First-principles data

[r²SCAN] Ba2SrHfTi2O9 [P3m1, No. 156] (remark: doubtful: it includes the strain energy of another functional's geometry): energy of mixing from Ba3HfTi2O9 and Sr3HfTi2O9 in the P-3m1 structure = 4.167 meV/atom
[PBEsol] Si3CGe2 [I-4m2]: lattice constant a = 3.621 Å, lattice constant c = 15.66 Å, density = 3.907 g/cm³, mean distance to the nearest neighbour = 2.191 Å, shortest distance between two atoms = 2.054 Å
[r2SCAN+D3(BJ)] CsCl-type LiAg [Pm-3m]: volume = 14.9 Å³ per atom; vs measured: volume = 15.90 Å³/atom (diffraction)
[PBEsol] SiO2 [Pna2_1, No. 33], (010) facet, film thickness 10.6 Å: mean distance to the nearest neighbour = 1.595 Å, distance between the film's outermost nuclei = 9.464 Å, shortest distance between two atoms = 1.520 Å
[HSE06@PBE] Ga3AlN4 (gallium aluminum nitride) [Cm, No. 8], (010) facet, film thickness 8.0 Å: calculated smallest direct gap = 3.052 eV; vs measured: Ga3AlN4 (alloy, P63mc): band gap = 3.95 eV (film, 106 nm, 300 K, spectroscopic ellipsometry)
[PBE+D3(BJ)] NbW3S8 (niobium tungsten sulfide) [Pmm2, No. 25], neutral S vacancy (site 1 of 4), 24 atoms/cell (remark: doubtful): density of states within about 0.4 eV of the Fermi level = 0.271 states/eV per atom
[r²SCAN] In2TeSe, two-dimensional structure: lattice constant a = 4.193 Å, lattice constant b = 21.70 Å, mean distance to the nearest neighbour = 2.718 Å, height between the outermost atoms = 5.706 Å, mean distance from In to its 4 nearest neighbours = 2.765 Å
[PBE] chalcopyrite CuInTe2, (110) facet, film thickness 8.7 Å (remark: doubtful: it includes the strain energy of another functional's geometry): surface energy = 0.27 J/m²
[PBEsol+U] H4MnO2Cl2 [C2/m, No. 12], Cr at the Mn position, 1/4 substitution (remark: not the ground state): net spin moment of the cell = 19 μB, largest spin moment on one atom = 4.612 μB
[PBE+D3(BJ)] HfSnSe2Te2 [Pm, No. 6], two-dimensional structure, 2-layer slab: cleavage energy = 0.35 J/m²
[HSE06@PBE] PbSiCTe [R3m, No. 160]: calculated band gap = 0.55 eV
[r²SCAN] CdHgS2 (cadmium mercury sulfide) [Pca2_1, No. 29], (100) facet, film thickness 3.6 Å: calculated band gap = 1.72 eV